Cs2AgBiCl6 double perovskite: calculated and measured properties

### Volume
| source | value | notes |
|---|---|---|
| B3LYP | 34.14 Å³/atom | calculated |
| RPBE | 35.83 Å³/atom | calculated |
| revPBE | 35.11 Å³/atom | calculated |
| PBE | 32.79 Å³/atom | calculated |
| AM05 | 31.48 Å³/atom | calculated |
| r2SCAN-L | 31.59 Å³/atom | calculated |
| LDA | 28.81 Å³/atom | calculated |
| r2SCANh | 31.59 Å³/atom | calculated |
| r2SCAN | 31.62 Å³/atom | calculated |
| optB86b-vdW | 31.04 Å³/atom | calculated |
| r2SCAN+rVV10 | 30.79 Å³/atom | calculated |
| LAK | 32.29 Å³/atom | calculated |
| revTPSS | 31.94 Å³/atom | calculated |
| PBE0 | 32.36 Å³/atom | calculated |
| measured | 31.43 Å³/atom | 293 K, diffraction |

### C12
| source | value | notes |
|---|---|---|
| PBE | 17.9 GPa | calculated |
| HSE06+D3 | 19 GPa | calculated |
| LDA | 24.4 GPa | calculated |
| HSE06 | 18 GPa | calculated |
| PBE+D3 | 18.9 GPa | calculated |
| SCAN | 19.5 GPa | calculated |
| revPBE | 15.6 GPa | calculated |
| AM05 | 19.4 GPa | calculated |
| RPBE | 15.2 GPa | calculated |
| r2SCAN | 19 GPa | calculated |
| rVV10 | 19.6 GPa | calculated |
| PBE0 | 17.9 GPa | calculated |
| PBEsol | 20.84 GPa | calculated |
| r2SCANh | 19 GPa | calculated |
| measured | 21.2 GPa | single crystal, 293 K, Brillouin light scattering |

### C11
| source | value | notes |
|---|---|---|
| r2SCAN+D4 | 49.4 GPa | calculated |
| rVV10 | 52.3 GPa | calculated |
| SCAN | 50.2 GPa | calculated |
| HSEsol | 47.2 GPa | calculated |
| r2SCAN | 45.6 GPa | calculated |
| optB86b-vdW | 49.9 GPa | calculated |
| HSE06 | 36.5 GPa | calculated |
| BLYP | 24.9 GPa | calculated |
| LDA | 64.6 GPa | calculated |
| PBE | 33 GPa | calculated |
| AM05 | 36.4 GPa | calculated |
| PBE0 | 37.1 GPa | calculated |
| PBEsol | 48.72 GPa | calculated |
| revPBE | 19.5 GPa | calculated |
| measured | 42.8 GPa | single crystal, 293 K, Brillouin light scattering |